Simulation summary

Compound, Space group, Case, measured, Theory, Remark, Result
cubic perovskite SrSnO₃, -, -, "SrSnO3 (perovskite, Pnma): density = 6.434 g/cm³ (from unit-cell volume)", DFT-PBE, -, crystallographic density Dx 6.124 g/cm^3; average nearest-neighbor distance 2.220 angstrom; length of lattice vector a 4.101 angstrom; mean Sn-site bond distance (CN = 6) 2.050 angstrom
CuBiCl4, C2/m, -, -, r2SCAN+D3(BJ)-ATM, doubtful, orientationally averaged effective hole mass (harmonic average) 2.596 m₀
Sb₂RuFeO₆, Pmm2, -, -, DFT-r2SCAN, -, mean density of states in a window of roughly ±0.2 eV centred on EF 0.676 states/eV per atom; spin polarization near the Fermi level -27.07 %; maximum site-projected spin moment 3.709 μ_B
Al6N5P, P3m1, -, -, DFT-PBE, -, mean density of states in a window of roughly ±0.4 eV centred on EF 0.073 states/eV per atom
MoSnS₃Se, P3m1, -, -, TPSS, -, mean density of states in a window of roughly ±0.4 eV centred on EF 0.169 states/eV per atom
ordered WS₁.₂₅Se₀.₇₅, Pm, -, -, vdW-DF-cx, doubtful: it includes the strain energy of another functional's geometry, E_form -0.83 eV atom⁻¹
Ge₂BiSbTe₅, Cm, -, -, DFT-r2SCAN, -, atomic volume 32.8 Å³/atom
Cd4Zn2S3Se3, P3m1, +3% shear strain between [11-20] and [0001], -, HSE06@PBE, -, calculated direct band gap 1.610 eV
In₄Te₂SeS, P3m1, -0.75% biaxial strain in the (0001) plane, -, DFT-r2SCAN, -, average electron effective mass 0.11 m₀
cubic PbTiO3, Pm-3m, at 4 GPa, -, HSEsol, -, calculated direct band gap 2.692 eV
AlBNSb, P-6m2, -, -, r2SCAN+D3(BJ), without LO-TO splitting, highest phonon wavenumber at q = 0 (without LO–TO splitting) 948 cm⁻¹
NiAgSi₄, P4/mmm, -3% biaxial strain in the (001) plane, -, WC, -, mean density of states in a window of roughly ±0.2 eV centred on EF 0.391 states/eV per atom
Ti, Im-3m, -, "density = 4.32 g/cm³ (β, high-temperature phase, measurement temperature unclear), a = 3.32 Å (BCC, above 882 C)", DFT (LDA), -, crystallographic density Dx 5.030 g/cm^3; average nearest-neighbor distance 2.738 angstrom; length of lattice vector a 3.162 angstrom; mean Ti-site bond distance (CN = 8) 2.738 angstrom
Sn₂Ge₃SiN₈, C2/m, +1.6% uniaxial strain along [100], -, DFT-PBE, -, atomic volume 11.3 Å³/atom
Bi, P4/nmm, -, "Bi (rhombohedral, R-3m): highest zone-centre phonon = 100 cm⁻¹ (inelastic neutron scattering)", PET-OMat-S (machine-learned potential), without LO-TO splitting, highest phonon wavenumber at q = 0 (without LO–TO splitting) 60 cm⁻¹
Ba2SrTi3O9, P4mm, +1% biaxial strain in the (100) plane, -, DFT-PBE, -, atomic volume 13.3 Å³/atom
alpha-Si₃N₄, -, +1.5% uniaxial strain along [1-100], unstrained Si3N4 (P31c): volume = 10.49 Å³/atom (diffraction), DFT-PBEsol, -, atomic volume 10.6 Å³/atom
WN₂, P-6m2, -, -, optB88-vdW, -, calculated E_gap 1.07 eV
GeBiSbTe₄, -, nanosheet, -, DFT (LDA), doubtful, ionization potential 5.29 eV
AlB2-type YB₂, P6/mmm, +2% biaxial strain in the (0001) plane, -, DFT (LDA), -, mean density of states in a window of roughly ±0.2 eV centred on EF 0.316 states/eV per atom; mean Fermi velocity ⟨vF⟩ 5.991 10⁵ m/s; strain energy 10.48 meV/atom; mean in-plane normal stress in the tension-positive convention 7.658 GPa
CrTaNbC₃, P3m1, -, -, DFT (LDA), -, E_form -0.35 eV atom⁻¹
Ga₇PAs₅Sb, R3m, -, -, GFN1-xTB (tight binding), -, minimum optical phonon frequency ω_min at the Γ point (imaginary modes negative) 22.74 cm⁻¹
Hf₂ZrCN₂, C2, Imm2 order, -, DFT-PBE, -, calculated E_gap 0.00 eV
CdIn₂HfO₆, P-6m2, -, -, SevenNet-l3i5 (machine-learned potential), -, bulk modulus 118 GPa